| compound | space group | experimental value | theory | remark | maximum zone-center phonon frequency (no LO-TO splitting) [1/cm] |
|---|---|---|---|---|---|
| delafossite copper aluminum oxide | No. 166 | highest zone-centre phonon 767.2 cm⁻¹ (rhombohedral delafossite, Raman spectroscopy) | r²SCAN | without LO-TO splitting | 773 |